DFT results

scheelite LuNbO4 by SevenNet-0+D3(BJ) (machine-learned potential) → cell volume per atom 11.9 A^3/atom
CuAgIn2Se4 (I-4) by r2SCAN → cell volume per atom 26.3 A^3/atom
TaAs (I4_1md) by LDA → cell volume per atom 16.8 A^3/atom
Rb2AlGaSiGe (Cm) by PBEsol → cell volume per atom 29.5 A^3/atom
CoSnF6 (R-3) by HSE06 → cell volume per atom 14.6 A^3/atom [measured: volume 13.65 Å³/atom (diffraction)]
In4P2AsSb (R3m) by GFN1-xTB (tight binding) → cell volume per atom 28.6 A^3/atom
GaAl2In2BAs6 (Cm) by r2SCANh+SOC → cell volume per atom 22.7 A^3/atom
Al3BP3Sb (P3m1), P = 6 GPa by LDA → cell volume per atom 18.4 A^3/atom
ScIrRhGa (I-4m2) by PBEsol → cell volume per atom 14.7 A^3/atom
valentinite (Sb2O3) by r2SCAN → cell volume per atom 17.1 A^3/atom [measured: volume 16.50 Å³/atom (diffraction)]
Sr2SI2 (P-3m1) by LDA → cell volume per atom 34.4 A^3/atom
RbFeO6Cl (P312) by HSE06 → cell volume per atom 13.4 A^3/atom
Cs2KSc3Te6 (C2/m) by r2SCAN → cell volume per atom 35.3 A^3/atom
Pb2BiNbO6 (P4/mmm) by mBEEF → cell volume per atom 15.3 A^3/atom
Sn2GeSi2C (Cm) by HSE06 → cell volume per atom 20.9 A^3/atom
GeGaSbSe (P3m1) by LDA (remark: doubtful: it relaxed to a cell whose proportions differ from the given one's by over 8%) → cell volume per atom 25.5 A^3/atom